Simulation summary

potassium magnesium silver telluride KMgAgTe2 (No. 119) by PET-OMat-S (machine-learned potential) → volume per atom 32 Å3/atom
Sr-Ca-Hg-Sn compound SrCaHg2Sn2 (No. 156) by PET-OMAD-S (machine-learned potential) → volume per atom 27 Å3/atom
cesium thallium indium iodide CsTlIn2I4 (No. 10), uniaxially strained by -0.5% along [010] by DFT-LDA → calculated Eg 1.9 eV
BeZnTe2 (Pmn21), -1.2% uniaxial strain along [001] by vdW-DF2 → calculated lowest direct band-gap energy E_dir 1.569 eV
LiAg2SbS4 (I-4), -0.5% uniaxial strain along [110] by r2SCAN meta-GGA (remark: without LO-TO splitting) → ω_max(Γ) 364 cm^-1
Ni-Al-Pb compound NiAl4Pb (No. 123) by LAK (remark: doubtful: it relaxed to a cell whose proportions differ from the given one's by over 8%) → electronic density of states near the Fermi level (within about 0.2 eV) 0.449 states/eV per atom
Nb-Ru-Mo compound Nb3Ru4Mo (No. 123) by HSE06 hybrid DFT → electronic density of states near the Fermi level (within about 0.2 eV) 0.915 states/eV per atom
lithium copper bismuth sulfide Li2CuBiS4 (No. 121) by DFT (PBEsol) → single-crystal elastic constant C33 48.30 GPa, single-crystal elastic constant C44 17.39 GPa, highest zone-center phonon frequency of the computed cell 388.3 cm^-1, Hill-averaged Poisson ratio 0.359, longitudinal wave speed cL in a polycrystal 3.827 km s⁻¹, shear sound speed (polycrystalline) 1.793 km s⁻¹
rock-salt gallium(II) telluride (No. 225), (001) in-plane biaxial strain of +2.25%, no out-of-plane cell relaxation by HSE06 hybrid DFT (remark: without LO-TO splitting) → ω_max(Γ) 87 cm^-1 [observed: unstrained GaTe (C2/m): highest zone-centre phonon = 284 cm⁻¹ (Raman scattering)]
Rb2GeAs2 (Ibam) by AM05 (remark: doubtful: it includes the strain energy of another functional's geometry) → ΔEf -0.5 eV per atom
SnH3Cl (No. 36), under 4 GPa pressure by HSE06+D3 (remark: without LO-TO splitting) → ω_max(Γ) 2080 cm^-1
beryllium copper gallium telluride BeCuGaTe3 (No. 8) by r2SCAN meta-GGA → conduction-band effective mass 0.21 m0
T′-La2PdO4, lattice parameters set to La2CuO4 values by r2SCAN meta-GGA (remark: without LO-TO splitting) → ω_max(Γ) 611 cm^-1
rubidium silver rhodium fluoride Rb2AgRhF6 (No. 225) by MN15-L → calculated lowest direct band-gap energy E_dir 2.397 eV
Sr-Mg-Zn-Ga compound SrMg2ZnGa (No. 107) by HSE06 hybrid DFT → calculated Eg 0.0 eV
MgZnI3Br (P1) by r²SCAN+D3(BJ) (remark: doubtful) → hole eff. mass (directional harmonic avg.) 1.486 m0